How well do first-principles methods describe zinc-blende AlAs (F-43m)?

Electron mobility at 300 K. Experiment gives 294 cm²/(V s) (300 K, Hall mobility, relatively pure samples) and 280 cm²/(V s) (zincblende, 300 K). Calculations give 460.9 cm²/(V s) with PBEsol on HSE06 bands with spin–orbit coupling.

Static dielectric constant. Measurements give 10.1 (zincblende, 300 K) and 10.06 (300 K). Calculations give 11.54 with GGA-PBEsol, 10.2 with r2SCAN+rVV10, 9.52 with r2SCAN0, 10.1 with HSEsol, 9.87 with r2SCANh, 10.1 with HSE, 9.97 with PBE0, 11.7 with BLYP, 10.88 with RPBE+D4, 11.57 with GGA-PBE, 11.5 with revPBE, 10.9 with revPBE+D3, 11.42 with DFT-LDA and 10.21 with r²SCAN.

C44. Experiment gives 59.4 GPa (cubic, 298 K) and 57.2 GPa (zinc blende, 300 K). Calculations give 52.1 GPa with BLYP, 53.55 GPa with DFT-LDA, 50.3 GPa with vdW-DF2, 48.63 GPa with MACE-MPA-0 (machine-learned potential), 57.7 GPa with PBE0, 51.11 GPa with GGA-PBE, 49.07 GPa with MACE-MPA-0+D3(BJ) (machine-learned potential), 53.5 GPa with optB88-vdW, 53.12 GPa with TPSS, 51.16 GPa with PET-OMat-S (machine-learned potential), 51.27 GPa with GGA-PBEsol, 57.5 GPa with HSE, 59.1 GPa with HSE06+D3 and 37.64 GPa with GFN1-xTB (tight binding).

Young's modulus. In the lab it is 116 GPa. Calculations give 102.8 GPa with TPSS, 93.09 GPa with MACE-MPA-0 (machine-learned potential), 112 GPa with HSE, 114 GPa with MS2, 104.5 GPa with DFT-LDA, 115 GPa with r2SCANh, 100.8 GPa with PW91, 101.7 GPa with RPBE+D3, 100.7 GPa with PBE+D3, 99.76 GPa with GGA-PBE, 112 GPa with PBE0, 113 GPa with r²SCAN, 100.2 GPa with GGA-PBEsol and 98.5 GPa with RPBE.

Grüneisen parameter at 300 K. Experiment gives 0.66 (high-temperature value, thermal expansion). Calculations give 0.622 with r²SCAN, 0.61 with r2SCAN+rVV10, quasi-harmonic to first order, 0.57 with first-order quasi-harmonic phonons in HSE06 (with r2SCAN's k-mesh correction), 0.614 with GGA-PBE, 0.63 with r2SCAN, quasi-harmonic to first order, 0.529 with GGA-PBEsol, 0.524 with DFT-LDA, 0.492 with PET-OMAD-S (machine-learned potential) and 0.6 with a learned potential, quasi-harmonic to first order, on a structure that the potential relaxed and DFT didn't.

Lattice thermal conductivity at 300 K. In the lab it is 91 W/(m K) (thermal conductivity, 300 K, handbook value), 98 W/(m K) (thermal conductivity, 300 K), 84 W/(m K) (thermal conductivity, bulk, approximate value) and 0.8 W/(cm K), or 80 W/(m K) (thermal conductivity, 300 K). Calculations give 100.2 W/(m K) with Boltzmann equation in r2SCAN+rVV10, 101.9 W/(m K) with Boltzmann equation in r2SCAN, 90.76 W/(m K) with PET-MAD-S 1.6+D3(BJ) (machine-learned potential), 101.5 W/(m K) with r²SCAN, 66.56 W/(m K) with PET-OMAD-S+D3(BJ) (machine-learned potential), 97.84 W/(m K) with Boltzmann equation in the hybrid HSE06, by the Boltzmann equation in HSE06, 64.51 W/(m K) with PET-OMAD-S (machine-learned potential), 73.4 W/(m K) with GGA-PBEsol, 98.08 W/(m K) with Boltzmann equation in the hybrid HSE06, 76.05 W/(m K) with PET-OMat-S+D3(BJ) (machine-learned potential), 27.9 W/(m K) with Slack's formula on r2SCAN's elastic constants, 90.17 W/(m K) with PET-MAD-S 1.6 (machine-learned potential) and 72.51 W/(m K) with PET-OMat-S (machine-learned potential).